Computed values

Within r2SCAN meta-GGA, a (100)-oriented tetragonal Fe2As surface (t_film = 9.2 Å) is found to have a calculated band gap of 0.00 eV. In experiments on bulk Fe2As (P4/nmm), the band gap is 0 eV (metallic, no gap).
Within RPBE, CsCl-type CoAl (remark: doubtful: it includes the strain energy of another functional's geometry) is found to have an energy of formation of -0.55 eV/atom. In experiments on it, the formation enthalpy is -0.572 eV/atom (298 K).
Within HSE06 hybrid DFT, a sheet of AlNbN2Br2 [Pm] (2 layers) (remark: doubtful) is found to have an ionization energy of 6.11 eV.
a (010)-oriented ordered Zr0.25Ti0.75N surface [C2/m] (t_film = 4.6 Å) was studied in DFT (PBE) (remark: doubtful: it includes the strain energy of another functional's geometry), where its surface energy equals 2.83 J/m2.
Within r2SCAN meta-GGA, the (110) surface of ZnPb [Pm-3m] (10.4 Å film) is found to have a density of states within about 0.2 eV of the Fermi level of 0.422 states/eV per atom.
Within GLLB-SC, AuAsP2Se7 [C2] is found to have a calculated smallest direct gap of 1.367 eV.
Within DFT (PBEsol), HfZrO4 [P21/c] is found to have a volume of 12.6 Å³/atom.
Within rSCAN, an atomically thin sheet of beta-MgCl2 (4 ML) is found to have a calculated smallest direct gap of 6.449 eV. In experiments on bulk MgCl2 (R-3m), the band gap is 9.2 eV.
NiAs-type NiBi [P6_3/mmc] was studied in WC, where its density of states within about 0.4 eV of the Fermi level equals 0.614 states/eV per atom.
An atomically thin sheet of Ta3CrTe3Se5 was studied in DFT-LDA, where its work function equals 4.98 eV.
Within DFT (PBEsol), a (100)-oriented Y2Sc2InN5 surface [C2/m] (t_film = 4.8 Å) is found to have a surface energy of 3.02 J/m2.
The (100) surface of MgSiO3 [C2/m] (18.5 Å film) was studied in PBE+D3(BJ), where its ionization energy equals 7.70 eV.
A film, in (010) orientation, of WZrSi2 (≈10-Å-thick layer with the outermost Zr substituted by Ta, indices in the ordered crystal's lattice basis) was studied in revPBE, where its work function equals 3.72 eV.
Within AM05, ordered Hf0.5Ti0.5C [P4/mmm] is found to have a density of states within about 0.4 eV of the Fermi level of 0.154 states/eV per atom.
The (11-20) surface of ferroelectric LiTaO3 [R3c] (7.7 Å film) was studied in DFT (PBEsol), where its mean distance to the nearest neighbour equals 1.905 Å, its distance between the film's outermost nuclei equals 7.612 Å and its shortest distance between two atoms equals 1.794 Å.
Within DFT-LDA, the (11-20) surface of NiCuAl3 [P3m1] (6.1 Å film) is found to have a work function of 4.79 eV.